{"compound": "L12 VPd3", "system": "two-up, two-down spin sequence", "method": "PBEsol", "net spin moment [μB/atom]": 0.00}
{"compound": "Ba2Hf13O22", "space_group": "Cmce", "method": "r2SCAN+rVV10", "computed energy band gap [eV]": 0.00}
{"compound": "CoPdSi2", "space_group": "P4mm", "method": "r²SCAN", "density [g cm⁻³]": 7.308, "nearest-neighbor distance averaged over all atoms [angstrom]": 2.333, "lattice parameter along the a axis [angstrom]": 3.168, "cell parameter along the c axis [angstrom]": 5.016, "Co-site bond length averaged over the 10 nearest neighbours [angstrom]": 2.581}
{"compound": "AlB2-type CrB2", "experimental value": "ordered moment 0.5 μB (for Cr, in a cycloidal order, by neutron scattering, on a very thin sample)", "method": "PBEsol", "electronic DOS in a window of about ±0.4 eV centered on the Fermi energy [states/eV per atom]": 0.679, "maximum local spin moment [μB]": 1.136}
{"compound": "FeAlO4", "space_group": "I4_1md, No. 109", "method": "PBEsol+DMFT", "largest long-lived d-shell local moment in the paramagnetic state [μB]": 2.826, "largest instantaneous d-shell moment m_inst [μB]": 3.092}
{"compound": "Rb2CaSnTe4", "space_group": "I-42m, No. 121", "method": "PBEsol", "remark": "doubtful", "static dielectric constant": 10.1}
{"compound": "ZrSn2S4Se2", "space_group": "Cm, No. 8", "system": "+2.4% [010] uniaxial strain, lateral dimensions fixed", "method": "LDA", "computed Eg (direct) [eV]": 0.625}
{"compound": "PbSnMgTe3", "space_group": "C2", "method": "r²SCAN", "optical transition energy (median) [eV]": 2.459}
{"compound": "CoGe2", "space_group": "Cmce, No. 64", "system": "(100) biaxial strain, ε = +3%", "experimental value": "unstrained CoGe2 (face-centered orthorhombic): density 7.5 g/cm³", "method": "r²SCAN", "lattice parameter along the a axis [angstrom]": 10.56, "b [angstrom]": 5.767, "cell parameter along the c axis [angstrom]": 5.770, "density [g cm⁻³]": 7.720, "nearest-neighbor distance averaged over all atoms [angstrom]": 2.480, "shortest center-to-vertex distance in the Co coordination polyhedron [angstrom]": 2.467}
{"compound": "CrRuPd6", "space_group": "P4/mmm, No. 123", "method": "PET-OMat-S (machine-learned potential)", "elastic stiffness constant C44 [GPa]": 88.52, "Poisson's ratio νH in the Hill approximation": 0.283, "polycrystalline longitudinal sound velocity [km/s]": 4.420, "vt (polycrystal) [km/s]": 2.432, "ΘD (elastic) [K]": 328.4}
{"compound": "Ba2Mg4GaSn3", "space_group": "P-4m2, No. 115", "system": "+1.5% [001] uniaxial strain, lateral dimensions fixed", "method": "r²SCAN", "nearest-neighbor distance averaged over all atoms [angstrom]": 3.062, "shortest center-to-vertex distance in the Ga coordination polyhedron [angstrom]": 2.895, "maximum first-shell bond length around gallium [angstrom]": 2.895}
{"compound": "Ba2YAgO4", "space_group": "P4/mmm, No. 123", "method": "SevenNet-0 (machine-learned potential)", "V/N [Å³/atom]": 21.0}
{"compound": "Co6N", "space_group": "P-31m, No. 162", "system": "spin-unpolarized", "method": "r²SCAN", "computed energy band gap [eV]": 0.00}
{"compound": "Nb5Ag3", "space_group": "Cmm2, No. 35", "method": "PET-MAD-S 1.6 (machine-learned potential)", "V/N [Å³/atom]": 17.8}
{"compound": "ordered In2S1.5SeTe0.5", "space_group": "Cm, No. 8", "method": "r2SCAN+D3(BJ)", "electronic DOS in a window of about ±0.2 eV centered on the Fermi energy [states/eV per atom]": 0.120}
{"compound": "Pb3Sn3S4Se2", "space_group": "P3m1", "system": "-1% uniaxial strain along [11-20]", "method": "r²SCAN", "remark": "doubtful: the cells may differ in a second way, such as a distortion that only some of them made, so their differences needn't come from the stated change", "E(ε) − E(0) [meV/atom]": -0.891}
{"compound": "HfPd", "space_group": "P4/nmm", "system": "+1.5% biaxial strain in the (110) plane", "method": "r²SCAN", "electronic DOS in a window of about ±0.2 eV centered on the Fermi energy [states/eV per atom]": 0.798, "E(ε) − E(0) [meV/atom]": 7.122, "average of the two in-plane principal stresses (tension taken as positive) [GPa]": 3.905}
{"compound": "alpha-NiS", "system": "(0001) biaxial strain, ε = -1.5%", "method": "PBEsol", "electronic DOS in a window of about ±0.2 eV centered on the Fermi energy [states/eV per atom]": 0.616, "average Fermi velocity [10⁵ m/s]": 3.626, "E(ε) − E(0) [meV/atom]": 4.615, "average of the two in-plane principal stresses (tension taken as positive) [GPa]": -3.752}
{"compound": "Xe", "space_group": "Im-3m, No. 229", "system": "at 3 gigapascals", "experimental value": "Xe (solid): band gap 9.3 eV (solid, at zero pressure)", "method": "rVV10", "computed energy band gap [eV]": 6.02}
{"compound": "MgCdHg2Te4", "space_group": "I-42m", "method": "PET-MAD-S 1.6+D3(BJ) (machine-learned potential)", "elastic stiffness constant C44 [GPa]": 17.43, "Poisson's ratio νH in the Hill approximation": 0.375, "polycrystalline longitudinal sound velocity [km/s]": 2.951, "vt (polycrystal) [km/s]": 1.322, "ΘD (elastic) [K]": 136.6}
{"compound": "Cu2HgSiS4", "space_group": "I-42m, No. 121", "system": "at 4 gigapascals", "method": "PBEsol", "V/N [Å³/atom]": 18.0}
{"compound": "SrRu2Ga5", "space_group": "Immm, No. 71", "system": "[010], [100] shear strain component = +4.5%", "method": "HISS", "electronic DOS in a window of about ±0.2 eV centered on the Fermi energy [states/eV per atom]": 0.396, "E(ε) − E(0) [meV/atom]": 5.711, "shear stress [GPa]": 2.169}
{"compound": "Mg2Ir3Ga", "space_group": "R-3m, No. 166", "method": "SevenNet-l3i5 (machine-learned potential)", "min. optical phonon freq. at Γ (imag. as negative) [cm⁻¹]": 40.82}
{"compound": "Ta4ZnSnC2", "space_group": "P-6m2, No. 187", "method": "PBEsol", "V/N [Å³/atom]": 14.7}
{"compound": "α-NbO2", "space_group": "I41/a", "experimental value": "electron mass 13 m_e", "method": "WC", "electron effective mass m* [m_0]": 3.49}
{"compound": "γ′-Pt3Al", "system": "+1.6% (110) biaxial strain, out-of-plane dimension fixed", "method": "r²SCAN", "nearest-neighbor distance averaged over all atoms [angstrom]": 2.751, "shortest center-to-vertex distance in the Pt coordination polyhedron [angstrom]": 2.751, "maximum first-shell bond length around platinum [angstrom]": 2.795}
{"compound": "Fe2InTaO6", "space_group": "R3", "method": "r²SCAN", "V/N [Å³/atom]": 11.4}
{"compound": "PdAgCuS4", "space_group": "Imma, No. 74", "system": "at 6 gigapascals", "method": "PBEsol", "V/N [Å³/atom]": 17.0}
{"compound": "Sc2CoSn", "space_group": "P4/mmm", "method": "r²SCAN", "remark": "doubtful: it relaxed to a cell whose proportions differ from the given one's by over 8%; without LO-TO splitting", "top zone-centre optical mode [cm⁻¹]": 269}
{"compound": "Cs3FeSe4", "space_group": "I4/mmm, No. 139", "method": "HSE06", "remark": "not the ground state", "density [g cm⁻³]": 3.909, "nearest-neighbor distance averaged over all atoms [angstrom]": 2.855, "lattice parameter along the a axis [angstrom]": 8.309, "cell parameter along the c axis [angstrom]": 9.480, "average distance from the Se site to the atoms in its nearest-neighbour shell [angstrom]": 2.329}
{"compound": "PF3", "space_group": "P63mc", "system": "at 4 GPa", "method": "HSE06+D3", "computed Eg (direct) [eV]": 7.613}
{"compound": "AlGaS2Se", "space_group": "Cmc2_1, No. 36", "system": "(010) biaxial strain, ε = -0.8%", "method": "mTASK", "mh* (harmonic average over directions) [m_0]": 1.177}